At the MACE-MPA-0 (machine-learned potential) level, CdPbCaO2ICl (Cm, No. 8) shows a V/N of 24 Å3/atom.
At the DFT (PBEsol) level, V5Mo3 (P4/mmm) shows a mean density of states in a window of roughly ±0.2 eV centred on EF of 1.018 states/eV per atom.
At the r²SCAN+SOC level, In2PdSc (P4/mmm, No. 123) shows a mean Fermi velocity ⟨vF⟩ of 4.154 10⁵ m/s.
At the r2SCAN meta-GGA level, Fr6H2BrCl3 (Cm, No. 8) (-1.5% biaxial strain in the (100) plane) shows a V/N of 43 Å3/atom.
According to PET-MAD-S 1.6+D3(BJ) (machine-learned potential), LiFrS (Cmcm, No. 63) has a V/N of 35 Å3/atom.
According to DFT-LDA, hexagonal diamond silicon (P6_3/mmc, No. 194) (-1.5% biaxial strain in the (0001) plane) (remark: without LO-TO splitting) has a top zone-centre optical mode of 522 1/cm. As measured, unstrained Si (4-layer polytype, P63/mmc) has a highest zone-centre phonon of 516 cm⁻¹ (powder, Raman at room temperature).
According to DFT-LDA, Mg4Se3O (P-43m) has a V/N of 21 Å3/atom.
At the r2SCAN meta-GGA level, TlLiCl2 (Cmcm, No. 63) (on the lattice of LiTlBr2) shows a mean nearest-neighbour distance of 2.693 Å and a ⟨d⟩ from the Cl site to its 2 NNs of 2.462 Å.
According to r2SCAN meta-GGA, Cd2AgCuBa2S5 (Cm, No. 8) has a V/N of 24 Å3/atom.
According to SOGGA, ZnCd3MgTe5 (R3m, No. 160) has a formation energy from the elements of -0.4 eV/atom.
According to HSE06 hybrid DFT, Cu2ZrSc (P4mm, No. 99) (remark: without LO-TO splitting) has a top zone-centre optical mode of 232 1/cm.
According to MACE-MPA-0 (machine-learned potential), zirconium germanate (Cmmm, No. 65) (remark: without LO-TO splitting) has a top zone-centre optical mode of 742 1/cm. In the lab, ZrGeO4 (I41/a) shows a highest zone-centre phonon of 802 cm⁻¹ (powder, Raman spectroscopy).